Computed values

| formula | space group | system | lab value | functional | remark | total magnetic moment per atom [μB/atom] |
|---|---|---|---|---|---|---|
| Cu2Co | C2/m, no. 12 | with the lattice vectors of PtCu2 | - | GGA-PBEsol | - | 0.58 |
| FeCdSr2O4 | I4/mmm, no. 139 | (100)-plane biaxial strain: -2.4%, cell clamped out of plane | - | GGA-PBEsol | - | 0.37 |
| SnMn2Fe | Fm-3m, no. 225 | - | SnMn2Fe (alloy, P63/mmc): saturation moment per atom 1.045 μB (5 K, neutron powder diffraction) | LDA | - | 1.96 |
| Al2Ce2GeSi | Imm2, no. 44 | +2% strain along the [001] axis, no transverse cell relaxation | - | GGA-PBE | - | 0.32 |
| Mo2CrTi3N6 | P-6, no. 174 | - | - | RPBE | - | 0.05 |
| LaSb2FeO6 | R3 | at 7.5 GPa | - | revPBE | - | 0.50 |
| MoVSe4 | - | atomically thin sheet | - | GGA-PBE | - | 0.13 |
| CrPdO2 | C2/m, no. 12 | uniaxial strain ε = -1.5% along [010] | - | revPBE | - | 0.00 |
| VHfSe4 | Cmmm, no. 65 | - | - | GGA-PBEsol | - | 0.18 |
| corundum V2O3 | R-3c | at 15 GPa | - | revPBE | - | 0.43 |
| ZrVSe4 | - | atomically thin sheet | - | GGA-PBEsol | - | 0.19 |
| diiron nickel tetraoxide | Fd-3m, no. 227 | P = 5 GPa | NiFe2O4 (inverse spinel, Fd-3m) at ambient pressure: saturation moment per atom 0.329 μB (extrapolated to 0 K) | revTPSS | - | 0.57 |
| GaCrS2Br2 | - | atomically thin sheet | - | HSE06 | - | 0.50 |
| ScFeLa2O6 | R-3, no. 148 | uniaxial strain ε = -3% along [0001] | - | GGA-PBE | doubtful: the run may have ended in a false, metastable or unconverged electronic or spin state | 0.10 |
| CrNaP2S7 | C2, no. 5 | - | - | rSCAN | - | 0.27 |
| SnRuSr2O6 | I4/m, no. 87 | uniaxial strain ε = +1.2% along [100] | - | vdW-DF-C09 | not the ground state | 0.20 |
| VTiO4 | I-4m2, no. 119 | uniaxial strain ε = +2.4% along [001] | - | GGA-PBE | - | 0.17 |
| Ni3Co | I4/mmm, no. 139 | - | Ni3Co (alloy, Fm-3m): saturation moment per atom 0.9625 μB (magnetic induction) | GGA-PBEsol | - | 0.89 |
| NiPdCoFe | Pmmm, no. 47 | - | Fe0.25Co0.25Ni0.25Pd0.25 (alloy, Fm-3m): saturation moment per atom 1.478 μB (magnetization isotherm at 50 K) | GGA-PBEsol | - | 1.40 |
| CrNaF3 | Cmcm, no. 63 | - | - | GGA-PBE | - | 0.80 |
| Al3CuCo2 | C2/m, no. 12 | biaxially strained by -1.2% in the (001) plane | - | GGA-PBE | - | 0.17 |
| tetragonal MnCuAs | - | (001)-plane biaxial strain: +3%, cell clamped out of plane | - | GGA-PBE | - | 0.00 |
| AgCoMo6 | Pm-3, no. 200 | (001)-plane biaxial strain: +1.6%, cell clamped out of plane | - | GGA-PBEsol | - | 0.18 |
| CuGaInO4 | R3m, no. 160 | uniaxial strain ε = +0.75% along [11-20] | - | GGA-PBE | - | 0.14 |
| Al2CuCo | P4/mmm, no. 123 | P = 2.5 GPa | - | GGA-PBE | - | 0.11 |
| FeKCl3 | Pnma, no. 62 | biaxially strained by +0.75% in the (010) plane | - | GGA-PBEsol | - | 0.80 |
| Ni3FeMn2 | Pmmm, no. 47 | - | - | GGA-PBEsol | - | 1.90 |
| MoMnGe2 | P21, no. 4 | biaxially strained by -1% in the (001) plane | - | LDA | - | 0.55 |
| Co6TaTi | P4/mmm, no. 123 | - | - | GGA-PBE | - | 0.54 |
| ZnAgMn6N2 | P4/mmm, no. 123 | uniaxial strain ε = +2% along [110] | - | LDA | - | 0.88 |
| chromium(III) nitride | I4/mmm, no. 139 | - | - | SCAN | - | 0.00 |
| copper difluoride | Pbca, no. 61 | +1% strain along the [100] axis, no transverse cell relaxation | - | HSEsol | - | 0.00 |